Calculated properties

[LDA+SOC] CaNbS₃ (No. 221): volume = 21.5 Å³ per atom
[HSE06] Fr₃KBr₄ (No. 65), -3% uniaxial strain along [010]: volume = 47.8 Å³ per atom
[r²SCAN] BaSrZrS₄ (No. 11): volume = 29.5 Å³ per atom
[r²SCAN+D3(BJ)] C₅H₁₂Cl₂N₄OZn (No. 2), at 3 GPa: volume = 8.9 Å³ per atom [experimental value: C5H12Cl2N4OZn (P-1) at ambient pressure: volume 11.14 Å³/atom (100 K, diffraction)]
[PET-MAD-S 1.6 (machine-learned potential)] B19 MoRh, +1.2% uniaxial strain along [100]: volume = 14.6 Å³ per atom
[PET-OMAD-S (machine-learned potential)] YZn2Ga (Cmcm): volume = 17.7 Å³ per atom
[HSE06] Pd3Au2Ga2 (C2/m): volume = 16.1 Å³ per atom
[Stillinger-Weber (force field)] CdHg₂S₂Se (No. 160), -1.5% biaxial strain in the (0001) plane: volume = 25.5 Å³ per atom
[PBEsol] Sn2GePb5 (Amm2): volume = 37.2 Å³ per atom
[PET-OMat-S (machine-learned potential)] LiS (No. 194), +4.5% biaxial strain in the (0001) plane: volume = 17.8 Å³ per atom
[HSE06] Sr2Ca2Ga3GeN4 (Pm): volume = 17.3 Å³ per atom
[PET-OMat-S (machine-learned potential)] VRuCoIn (No. 99): volume = 14.5 Å³ per atom
[PBEsol] La2Pd4Al3Si (P-4m2), +0.8% biaxial strain in the (100) plane: volume = 19.0 Å³ per atom
[PET-MAD-S 1.6 (machine-learned potential)] Pb₂MgSn₃S₆ (No. 12): volume = 25.0 Å³ per atom
[r²SCAN] BeMg4Se3Te2 (Imm2): volume = 26.9 Å³ per atom
[rev-vdW-DF2] HfTiZr₂S₈ (No. 5): volume = 21.4 Å³ per atom
[r²SCAN+D3(BJ)] C₁₀H₈Cl₂AgI₂N₂ (No. 2), -2.4% biaxial strain in the (001) plane: volume = 13.2 Å³ per atom
[r²SCAN+D4] C₁₅H₇Cl₂N₄O₂ (No. 14), at 0.5 GPa: volume = 11.0 Å³ per atom [experimental value: C15H7Cl2N4O2 (P21/c) at ambient pressure: volume 11.85 Å³/atom (293 K, diffraction)]
[MACE-MPA-0 (machine-learned potential)] In₂Al₂NAs₃ (No. 25): volume = 22.3 Å³ per atom
[r²SCAN] ZrCoNi₆ (No. 123): volume = 11.8 Å³ per atom
[r²SCAN-L] BaFeRhO₆ (No. 149) (remark: doubtful): volume = 14.1 Å³ per atom
[r²SCAN] WCo₂ (No. 12), at 12 GPa: volume = 11.4 Å³ per atom
[PBEsol] Sr₂Au₃AlGa₄ (No. 115): volume = 20.7 Å³ per atom
[PBEsol] In3BAs2Sb2 (Pmm2): volume = 26.9 Å³ per atom